First-principles data

1. trigonal Nb2SSe2Te (P3m1, trigonal), P3m1 ordering, 19% unlike pairs: DFT-LDA N(E) within ~0.4 eV of EF 0.782 states/eV per atom
2. tetragonal Ta3Mo3N4 (P4mm, tetragonal), uniaxial strain ε = -0.5% along [110]: SevenNet-0 (machine-learned potential) (remark: without LO-TO splitting) highest-frequency Γ mode without LO–TO splitting 554 cm⁻¹
3. MnS (P63/mmc), at 9 GPa: DFT-LDA (remark: doubtful) mean Fermi velocity ⟨vF⟩ 2.258 10⁵ m/s
4. trigonal CdZnO2 (P3m1, trigonal): SevenNet-l3i5 (machine-learned potential) volume 15 Å3/atom
5. NbBr4 (C2/m), +3% biaxial strain in the (100) plane: rev-vdW-DF2 energy difference ΔE with respect to the unstrained lattice 6.160 meV per atom, mean in-plane stress σ∥ (positive = tensile) 1.127 GPa
6. InAlPSb (Pmm2): GGA-PBEsol lowest q = 0 optical phonon frequency ν_opt (minus sign if imaginary) 62.46 cm⁻¹
7. orthorhombic CdCl2 (Pnnm, orthorhombic), cell parameters taken from CaCl2: DFT-LDA G_VRH 11.62 GPa, Young's modulus (Voigt–Reuss–Hill average) 29.95 GPa, Poisson's ratio from the Hill-averaged bulk and shear moduli 0.289, longitudinal wave velocity of the polycrystalline aggregate 3.132 km s⁻¹, transverse wave speed cT in a polycrystalline solid 1.707 km s⁻¹
8. cubic AuHg3 (Pm-3m, cubic): PET-OMat-S (machine-learned potential) volume 23 Å3/atom
9. 2H-SiC, at 5 GPa: optB88-vdW computed minimum direct energy gap 4.075 eV; vs experiment: SiC (cubic, F-43m) at ambient pressure: smallest direct gap 6.0 eV (300 K)
10. orthorhombic Sn2SiGeO8 (Pmmn, orthorhombic): r²SCAN formation energy -2.1 eV atom⁻¹
11. ZnAl2O4 spinel (Fd-3m), +2.4% biaxial strain in the (001) plane: SevenNet-0 (machine-learned potential) energy difference ΔE with respect to the unstrained lattice 7.974 meV per atom, mean in-plane stress σ∥ (positive = tensile) 5.328 GPa
12. rhombohedral C3Si2 (R3m, rhombohedral): GGA-PBE (remark: doubtful: it includes the strain energy of another functional's geometry) formation energy 0.2 eV atom⁻¹
13. tetragonal CuSnO2 (P4mm, tetragonal), cell parameters taken from CdSnO2: vdW-DF-cx (remark: doubtful: it relaxed to a cell whose proportions differ from the given one's by over 8%) computed band-gap energy 0.0 eV
14. tetragonal Co2NiPtCu4 (P4mm, tetragonal): DFT-LDA N(E) within ~0.2 eV of EF 0.787 states/eV per atom, DOS spin polarization near EF -53.67 %, largest local magnetic moment (spin contribution) 1.586 Bohr magnetons
15. KNbO3 (P4mm): r²SCAN+D3(BJ) (remark: without LO-TO splitting) highest-frequency Γ mode without LO–TO splitting 608 cm⁻¹; vs experiment: KNbO3 (orthorhombic perovskite, Amm2): highest zone-centre phonon 600 cm⁻¹ (ceramic, 300 K, Raman)
16. diopside (CaMgSi2O6): GGA-PBEsol mh* (harmonic average over directions) 2.073 m₀